DFT results

## zinc beryllium sulfide ZnBe₂S₃ (Cc, monoclinic)
DFT (r2SCAN) results
bulk modulus: 90 GPa

## BaMg₂(PO₄)₂ (R3̄, rhombohedral)
DFT (r2SCAN) results
bulk modulus: 77 GPa

## Ba₂PtAl intermetallic (Amm2, orthorhombic)
DFT (r2SCAN) results
bulk modulus: 32 GPa

## zinc titanium vanadium nitride ZnTi₂VN₂ (P6₃/mmc, hexagonal)
DFT (PBEsol) results
bulk modulus: 180 GPa

## Y2Ni3Sn5 (Cmc21)
DFT (r2SCAN) results
bulk modulus: 92 GPa

## hafnium zirconium germanide Hf₂Zr₃Ge₄ (P2₁/c, monoclinic)
DFT (r2SCAN) results
bulk modulus: 134 GPa

## Gd7Ir2Se2 (Imm2)
DFT (r2SCAN) results
bulk modulus: 66 GPa

## ordered Zr₀.₇₅Ti₀.₂₅N (Cmmm, orthorhombic)
DFT (r2SCAN) results
bulk modulus: 265 GPa

## Mn6Co5Ge (P3m1)
DFT (r2SCAN) results
bulk modulus: 155 GPa

## titanium gallium carbide Ti₃GaC (Pm3̄m, cubic)
DFT (r2SCAN) results
bulk modulus: 164 GPa

## cesium samarium manganese selenide CsSmMnSe₃ (Cmcm, orthorhombic)
DFT (r2SCAN) results
bulk modulus: 24 GPa

## Ta₅W₄ intermetallic (I4/mmm, tetragonal)
r2SCAN+rVV10 results
bulk modulus: 250 GPa

## Ca₃Sn intermetallic (Pm3̄m, cubic)
DFT (r2SCAN) results
bulk modulus: 32 GPa

## B-type Lu₂O₃
DFT (r2SCAN) results
bulk modulus: 171 GPa
experimental value: Lu2O3 (Ia-3): bulk modulus 139 GPa (293 K)

## Nd₂Ni₂In intermetallic (P4/mbm, tetragonal)
r2SCAN+rVV10 results
bulk modulus: 80 GPa

## scheelite-type YAsO₄
DFT (r2SCAN) results
bulk modulus: 159 GPa
experimental value: bulk modulus 149 GPa (powder, 295 K, synchrotron XRD in a diamond-anvil cell)

## Fe13Pb2 (P-1)
DFT (r2SCAN) results
bulk modulus: 131 GPa

## RbTbS2 (R-3m)
DFT (r2SCAN) results
bulk modulus: 47 GPa

## zirconium indium carbide Zr₅In₃C (P6₃/mcm, hexagonal)
DFT (r2SCAN) results
bulk modulus: 104 GPa

## orthorhombic ErMnO₃
r2SCAN+U results
bulk modulus: 181 GPa

## Sc₆Co₅ intermetallic (Immm, orthorhombic)
DFT (r2SCAN) results
bulk modulus: 88 GPa

## CoBe₄ intermetallic (I4/m, tetragonal)
DFT (r2SCAN) results
bulk modulus: 156 GPa

## Ba2TaO4 (I4/mmm)
DFT (r2SCAN) results
bulk modulus: 124 GPa

## Zn₄OSe₃ (P4̄3m, cubic)
DFT (r2SCAN) results
bulk modulus: 78 GPa